Crystal	Symmetry	Case	Method	Remark	Result	lab value
FeNi	Pm-3m, #221	-	optB86b-vdW	-	volume 11.3 A^3/atom	FeNi (P4/mmm): volume = 11.49 Å³/atom (diffraction)
ZrIr2Au	P4/mmm	+2% uniaxial strain along [001], other dimensions held	vdW-DF	-	density of states within about 0.2 eV of the Fermi energy 0.798 states/eV per atom; average band velocity magnitude at E_F 3.285 10⁵ m/s	-
Ga2SeS	P-6m2	-	MS2	-	calculated E_g^dir 1.645 eV	-
Sn2Cd2MgS5	R-3m, #166	-	PBE0-1/3	-	calculated E_g^dir 1.974 eV	-
AgScSe2	P3m1, #156	lattice parameters set to ScAgS2 values	hybrid DFT (HSE06)	-	calculated E_g^dir 2.323 eV; elastic stiffness coefficient c11 125.1 GPa; elastic stiffness coefficient c12 87.01 GPa; elastic stiffness coefficient c13 96.74 GPa; elastic stiffness coefficient c33 162.0 GPa; elastic stiffness coefficient c44 -22.39 GPa	-
CS14	R-3m, #166	+3% biaxial strain parallel to (0001)	HSE06+D3	-	strain component in the direction normal to (0001) -1.631 %	-
Ni4La2Sb2CN	C2/m, #12	+1.5% uniaxial strain parallel to [010]	hybrid DFT (HSE06)	-	calculated band gap 0.00 eV	-
GaBr2I	C2/m, #12	-	vdW-DF	-	volume 34.3 A^3/atom	-
CdPt5Co4	P4/mmm, #123	-	DFT-PBEsol	without LO-TO splitting	highest-frequency Γ mode without LO–TO splitting 264 1/cm	-
Ni4LaSi	Cmmm, #65	-	v2-sregTM	-	density of states within about 0.2 eV of the Fermi energy 0.613 states/eV per atom	-
Sc4TiCd5	P4/mmm	-1% biaxial strain in the (110) plane	HISS	-	net spin moment 0.14 μB/atom	-
Sc3Co2Zn	P4/mmm	spins alternating (110) planes	hybrid DFT (HSE06)	doubtful	total energy with respect to the ferromagnetically initialised solution 134.7 meV per Co atom	-
Cd4GeSiO8	P2/m, #10	lattice parameters set to Cd4SnSiO8 values	DFT (r2SCAN)	-	avg. NN distance r_NN 2.007 Å; Ge-site bond length averaged over the 6 nearest neighbours 1.964 Å	-
ZnMgSSe	Pm, #6	+0.8% biaxial strain parallel to (001)	hybrid DFT (HSE06)	-	calculated band gap 3.13 eV	-
GaCoCrRu	F-43m, #216	-	DFT (LDA)	-	density of states within about 0.2 eV of the Fermi energy 0.697 states/eV per atom; average band velocity magnitude at E_F 1.015 10⁵ m/s; spin polarization ratio near the Fermi energy 91.34 %; max. atomic spin moment m_s 1.523 μB	-
Au3NiZr2	P4mm, #99	-	DFT-PBEsol	-	volume 17.2 A^3/atom	-
Mn2Ir4TlAl	P4/mmm	-	rVV10	not the ground state	elastic stiffness coefficient c13 156.3 GPa; elastic stiffness coefficient c33 275.4 GPa; elastic stiffness coefficient c44 80.50 GPa; max. atomic spin moment m_s 3.727 μB; M_orb for the most magnetic atomic species 0.083 μB; Hill-averaged Poisson ratio 0.312	-
Sn6AuCo	R-3, #148	-	hybrid DFT (HSE06)	-	volume 23.8 A^3/atom	-
PbCN2	P6_3/mmc, #194	-	SevenNet-l3i5 (machine-learned potential)	-	volume 17.8 A^3/atom	PbCN2 (Pna21): volume = 15.75 Å³/atom (diffraction)
CS2	P6_3/mmc, #194	pressure: 1.5 GPa	DFT (LDA)	-	volume 12.5 A^3/atom	-
In6Ag2AuPd	P2, #3	-	DFT (r2SCAN)	-	volume 22.6 A^3/atom	-
Hf4C2TeSe	P-6m2, #187	-	DFT (r2SCAN)	-	elastic stiffness coefficient c33 312.6 GPa; elastic stiffness coefficient c44 123.3 GPa; Hill-averaged Poisson ratio 0.214; longitudinal wave velocity of the polycrystalline aggregate 5.130 km/s; S-wave velocity of the polycrystalline material 3.095 km/s; Debye temperature from elastic constants 398.6 K	-
NiPdBa2Sb2	P-6m2, #187	-	hybrid DFT (HSE06)	-	density of states within about 0.2 eV of the Fermi energy 0.559 states/eV per atom; spin polarization ratio near the Fermi energy -38.64 %; max. atomic spin moment m_s 0.200 μB	-
Al2In4Sb3As3	P-4m2, #115	+2.4% biaxial strain parallel to (001)	DFT (r2SCAN)	-	calculated band gap 0.16 eV	-
Ni2Co2RuSi10	R3m, #160	-2.4% biaxial strain parallel to (0001)	hybrid DFT (HSE06)	-	calculated band gap 0.00 eV	-
wolframite-type MnMoO4	P2/c	-2.25% biaxial strain in the (001) plane	r2SCAN+SOC	-	max. atomic spin moment m_s 4.334 μB; magnitude of the largest atomic orbital magnetic moment 0.008 μB	-
HfN	P6_3/mmc, #194	-2.25% uniaxial strain parallel to [0001]	HISS	-	calculated band gap 0.00 eV	unstrained HfN (Fm-3m): band gap = 0 eV (a metal, no gap)
Co2Mn	Fd-3m, #227	-	PET-OMat-S (machine-learned potential)	-	bulk modulus K 157 GPa	-
AuCa2O2I	R-3m, #166	+0.75% biaxial strain parallel to (10-10)	DFT (r2SCAN)	-	strong-absorption onset (α = 10 μm⁻¹) 3.550 eV; reflectance R at λ = 589 nm 14.74 %; 589 nm refractive index 2.247; 589 nm extinction coefficient 0.000	-
Zn2Be2HgSTe4	P1, #1	-	DFT-PBEsol	-	directionally averaged hole effective mass (harmonic mean) 0.299 m₀	-
RuTi2Si2	P4/mbm, #127	-1.6% uniaxial strain parallel to [100]	PET-OMAD-S (machine-learned potential)	-	volume 14.2 A^3/atom	-
WYF6	Fm-3m, #225	-0.5% biaxial strain parallel to (001)	CHGNet 0.3.0 (machine-learned potential)	-	E_strained − E_unstrained 0.568 meV/atom; avg. in-plane stress (+ = tension) -0.897 GPa	-